According to PET-OMAD-S (machine-learned potential), InGa2P2As in Cm has a volume of 22.6 Å³ per atom.

At the r2SCAN meta-GGA level, chalcopyrite ZnGeP2 in I-42d (+2.25% shear strain between [100] and [001]) shows an energy relative to the unstrained cell of 2.238 meV/atom and a shear stress of 1.602 GPa.

According to PET-OMat-S (machine-learned potential), ordered CdS0.4Se0.6 in R3m has a lowest optical phonon at the zone centre (negative if imaginary) of 25.63 cm⁻¹.

According to PET-OMat-S (machine-learned potential), Bi2MoO6 in I-42m has a volume of 16.1 Å³ per atom. Experiment gives Bi2MoO6 (Pca21) a volume of 13.64 Å³/atom (diffraction).